## InGa3N4 (I-42m), temperature: 300
Boltzmann equation in r2SCAN results
Tr(κL)/3 (r2SCAN, T = 300 K): 84.1 W/(m K)
smallest eigenvalue of the κL tensor at 300 K (r2SCAN-BTE): 81.84 W/(m K)
ratio of κL in the most conductive direction to that in the least conductive at 300 K (Boltzmann transport, r²SCAN): 1.04
mean relative phonon linewidth at 300 K (BTE, r2SCAN): 0.23 %
fraction of the phonon thermal conductivity carried by interband tunneling at 300 K (r2SCAN BTE): 0.17 %
experiment: In0.25Ga0.75N (alloy, P63mc): thermal conductivity = 2.8 W/(m K) (film, 608 nm, 295 K, time-domain thermoreflectance)

## Cr3VO6 (R-3)
r2SCAN+U+rVV10 results
net magnetization: 0.00 μB/atom

## lanthanum metaborate (LaB3O6) (R3)
DFT (r2SCAN) results
net magnetization: 0.00 μB/atom

## Hg2ReO5 (P-1)
DFT (r2SCAN) results
cell volume per atom: 19.2 Å3/atom

## RbKPdP2 (Cmcm)
TASK results
theoretical VBM–CBM gap: 1.33 eV

## LaCo4Sn3Sb9 (R3), temperature: 600, bands: hse06, carriers: electrons, doping: 19
AMSET without the carriers' screening of phonons (r2SCAN's bands fitted to HSE06's, with spin-orbit coupling) results
n-type carrier mobility at 600 K computed with AMSET: 44 cm2/V·s
AMSET electron mobility along the second-best axis at 600 K: 45 cm2/V·s
ratio of POP to total scattering rate for electrons in the pristine crystal at T = 600 K: 94 %
inverse electron lifetime due to polar phonons in the impurity-free crystal at 600 K: 51.9 per ps
AMSET-calculated mobility at 600 K for an electron concentration of 10¹⁹ cm⁻³: 41 cm2/V·s
electrical conductivity at an electron concentration of 10¹⁹ cm⁻³ and 600 K (AMSET): 68 S/cm

## CaPdO3 (Cmcm), temperature: 300
Boltzmann equation in r2SCAN results
Tr(κL)/3 (r2SCAN, T = 300 K): 24.4 W/(m K)
smallest eigenvalue of the κL tensor at 300 K (r2SCAN-BTE): 12.75 W/(m K)
ratio of κL in the most conductive direction to that in the least conductive at 300 K (Boltzmann transport, r²SCAN): 3.12
mean relative phonon linewidth at 300 K (BTE, r2SCAN): 0.68 %
fraction of the phonon thermal conductivity carried by interband tunneling at 300 K (r2SCAN BTE): 0.88 %

## Be4TeSe3 (I-42m)
DFT (r2SCAN) results
ε∞ (r2SCAN): 5.97

## cubic perovskite barium ruthenate(310) slab
DFT (r2SCAN) results
vacuum work function: 3.64 eV

## cubic cadmium sulphide (F-43m), temperature: 300
r2SCAN+rVV10 results
largest eigenvalue of κ_lat (r2SCAN, phonon BTE, T = 300 K): 12.75 W/(m K)
average lattice thermal conductivity κL at 300 K without isotope scattering (Boltzmann transport equation, r2SCAN): 13.42 W/(m K)
four-phonon contribution to the total scattering rate of heat-carrying phonons at 300 K (dispersion-corrected r2SCAN): 35 %
phonon MFP at 50% of cumulative κL at 300 K from the Boltzmann transport equation with r2SCAN: 136.1 nm
a-axis lattice thermal conductivity at 300 K (r2SCAN, phonon BTE): 12.75 W/(m K)
lattice thermal cond. κ_latt ∥ b (T = 300 K, r2SCAN, Boltzmann eq.): 12.75 W/(m K)
experiment: CdS (greenockite, P63mc): thermal conductivity = 14 W/(m K) (in the basal plane)

## gallium orthophosphate (GaPO4) (I-4)
r2SCAN+rVV10 results
ρ_calc: 3.18 g/cc
energy relative to competing phases: 20 meV per atom
cohesive energy of the solid: 5.32 eV per atom
experiment: GaPO4 (trigonal (quartz form), P3121): density = 3.54 g/cm³ (X-ray density)

## VMoN2(10-10) slab (P-6m2)
DFT (r2SCAN) results
E_surf: 2.42 J/m2

## platinum diselenide (PtSe2) (P63/m), temperature: 300
Boltzmann equation in PET-MAD, on a structure that the potential relaxed and DFT didn't results
MLIP-BTE fraction of phonon thermal conductivity arising from intermode tunneling at 300 K: 0.68 %
Γ_4ph/Γ_total of heat-carrying modes (300 K, BTE, ML potential): 3.6 %
phonon mean free path at 50% cumulative lattice thermal conductivity at 300 K (BTE, machine-learning potential): 92.9 nm
κ_lat (a axis, 300 K, MLIP-BTE): 7.00 W/(m K)
κ_lat along the b axis at 300 K from the phonon Boltzmann equation with a machine-learned potential: 7.00 W/(m K)
κL,c(300 K) from MLIP + phonon BTE: 32.14 W/(m K)
experiment: PtSe2 (P-3m1): thermal conductivity = 40.42 W/(m K) (in the basal plane, 59 nm thick flake, from Eg mode, optothermal Raman), thermal conductivity = 4.6 W/(m K) (give or take 0.7, along c, at room temperature, by frequency-domain thermoreflectance, on a bulk crystal)

## ZrCuSiAs-type LaZnAsO (P4/nmm), temperature: 300
Boltzmann equation in r2SCAN results
directionally averaged lattice thermal conductivity κL at 300 K from the r2SCAN phonon BTE: 5.95 W/(m K)
smallest principal value of the lattice thermal conductivity tensor at 300 K calculated with the r²SCAN functional: 3.07 W/(m K)
κph anisotropy (most conductive over least conductive direction) at T = 300 K in r2SCAN: 2.4
mean relative phonon linewidth at 300 K (r2SCAN): 2.0 %
fraction of the phonon thermal conductivity carried by interband tunneling at 300 K (r2SCAN BTE): 2.39 %

## CsRbCdSnTe4 (P-42c)
hybrid DFT (HSE06) results
theoretical VBM–CBM gap: 1.56 eV

## perovskite calcium tin oxide
Boltzmann equation in the hybrid HSE06 results
wave-like tunneling fraction of κL at 300 K from the Boltzmann transport equation with HSE06: 8.14 %
lattice thermal conductivity anisotropy ratio κ_max/κ_min at 300 K (BTE, HSE06): 1.11
lowest principal lattice thermal conductivity (LTC) at 300 K from an HSE06 phonon BTE calculation: 6.27 W/(m K)
mean frequency-normalised phonon linewidth at 300 K from HSE06 Boltzmann transport: 2.06 %
κl,avg (HSE06, T = 300 K): 6.67 W/(m K)
experiment: thermal conductivity = 0.0333 W/(cm K) (ceramic, 338.6 K, sample density 5.08 g/cm3, water absorption 0.57%, longitudinal heat flow)

## MgBe3O4 (P-43m)
DFT (r2SCAN) results
cell volume per atom: 8.0 Å3/atom

## chalcopyrite AgInS2 (I-42d), temperature: 600, bands: hse06, carriers: holes, doping: 19
phonons at Γ and the response to a field (r2SCAN+rVV10) results
DC dielectric constant specified in the AMSET settings: 9.5
ħω_po: 35 meV

## Cd4Te3Se (Pmm2)
r2SCAN+rVV10 results
cell volume per atom: 33.0 Å3/atom

## Zn2SnGeN4 (Pc)
DD-r2SCANH with spin-orbit coupling results
Eg^dir − Eg (DD-r2SCANH): 0.00 eV

## aluminum antimonate (AlSbO4) (Cmmm), temperature: 300
DFT (r2SCAN) results
largest eigenvalue of κ_lat (r2SCAN, phonon BTE, T = 300 K): 58.44 W/(m K)
average lattice thermal conductivity κL at 300 K without isotope scattering (Boltzmann transport equation, r2SCAN): 44.43 W/(m K)
relative weight of four-phonon processes in the scattering of heat-conducting phonons at 300 K (r2SCAN Boltzmann transport): 2.5 %
phonon MFP at 50% of cumulative κL at 300 K from the Boltzmann transport equation with r2SCAN: 72.9 nm
a-axis lattice thermal conductivity at 300 K (r2SCAN, phonon BTE): 27.74 W/(m K)
lattice thermal cond. κ_latt ∥ b (T = 300 K, r2SCAN, Boltzmann eq.): 45.69 W/(m K)

## Sn4AsP3 (R-3)
hybrid DFT (HSE06) results
theoretical minimum vertical gap between the valence and conduction bands: 0.98 eV

## Y3Zr9Pt9Au3Sb16 (R3m)
hybrid DFT (HSE06) results
theoretical VBM–CBM gap: 0.25 eV

## CuZn2(AsO4)2 (P-1)
Boltzmann equation in r2SCAN+U results
remark: without scattering by spins
lattice thermal conductivity anisotropy κ_max/κ_min at 300 K (r2SCAN+U, BTE): 2.05
lattice thermal conductivity κl along the lowest-conductivity direction, calculated with r²SCAN+U at 300 K: 3.70 W/(m K)
directionally averaged κL at 300 K (BTE, r2SCAN+U): 5.80 W/(m K)